DFT results

When Cd3ZnSe4 (P21) (+1.5% uniaxial strain along [001], other dimensions held) is calculated with r2SCAN, the hole effective mass m_h* harmonically averaged over directions is 0.264 m_0, the ΔE vs. the undeformed cell is 1.206 meV per atom and the stress along the uniaxial loading direction (positive for tension) is 1.167 GPa.
When ZrWNi (Imma) (spins ferromagnetic) is calculated with r2SCAN, the net magnetization is 0.23 μB per atom.
When HgZnS2 (P2) is calculated with PBEsol, the conduction-band effective mass is 0.13 m_0.
When cubic BZO (Pm-3m) (-1.6% uniaxial strain along [110]) is calculated with HSE06@PBE, the calculated E_g (direct) is 5.162 eV. Experiment gives unstrained BaZrO3 (cubic perovskite, Pm-3m) a smallest direct gap of 4.89 eV (UV-visible transmittance).
We ran GW (G0W0 from PBE) on rutile magnesium fluoride (P42/mnm) (-0.8% biaxial strain in the (001) plane) and found that its calculated band-gap energy is 11.21 eV. In the lab, unstrained MgF2 (P42/mnm) shows a band gap of 12.2 eV.
When NbTaC2 (P4/mmm) (on the lattice of ZrTaC2) is calculated with r2SCAN, the C13 is 108.1 GPa, the C33 is 522.0 GPa, the C44 is 168.8 GPa, the Poisson's ratio from the Hill-averaged bulk and shear moduli is 0.192, the longitudinal wave velocity of the polycrystalline aggregate is 6.891 km/s and the shear sound speed (polycrystalline) is 4.256 km/s.
We ran PBE on Pb2ZrSnO6 (Pmm2) (-1% biaxial strain in the (001) plane) and found that its conduction-band effective mass is 0.49 m_0.
We ran PBEsol on TiO2 (Pnma) (+4.5% biaxial strain in the (010) plane, other dimensions held) and found that its mean nearest-neighbour (NN) spacing is 1.887 angstrom.
When Ru2GeSi (P4/mmm) is calculated with revTPSS, the N(E) within ~0.2 eV of E_F is 0.164 states/eV per atom.
When LiAg (Cmcm) is calculated with PET-MAD-S 1.6 (machine-learned potential), the heat of formation is -0.12 eV/atom.
We ran GFN1-xTB (tight binding) on SnSi7 (I-42m) and found that its C44 is 51.74 GPa, its Poisson's ratio from the Hill-averaged bulk and shear moduli is 0.291, its theoretical Vickers hardness (H_v, empirical model) is 6.305 GPa, its longitudinal wave velocity of the polycrystalline aggregate is 7.043 km/s, its shear sound speed (polycrystalline) is 3.824 km/s and its Debye temperature Θ_D from the average sound velocity is 447.2 K.
When CdSnSb2 (P3m1) (+3% uniaxial strain along [0001]) is calculated with PBE+rVV10L, the N(E) within ~0.2 eV of E_F is 0.313 states/eV per atom, the ΔE vs. the undeformed cell is 4.857 meV per atom and the stress along the uniaxial loading direction (positive for tension) is 1.517 GPa.
We ran PBE on Sc2GeSiO7 (Cm) (on the lattice of In2GeSiO7) (remark: doubtful) and found that its hole effective mass m_h* harmonically averaged over directions is 2.551 m_0.
We ran MACE-MPA-0 (machine-learned potential) on Pt2NiCu3 (P-3m1) (+1% biaxial strain in the (0001) plane) and found that its atomic volume is 13.5 Å³ per atom.
When CdSnO3 (cadmium metastannate) (R32) is calculated with PBE+D3, the bulk modulus B is 140 GPa. Measurements on CdSnO3 (phase not stated) find a bulk modulus of 185 GPa.
We ran MACE-MPA-0 (machine-learned potential) on Ga3AsSb2 (I-4m2) (+4.5% biaxial strain in the (001) plane, other dimensions held) and found that its ΔE vs. the undeformed cell is 35.16 meV per atom and its mean in-plane normal stress in the tension-positive convention is 4.124 GPa.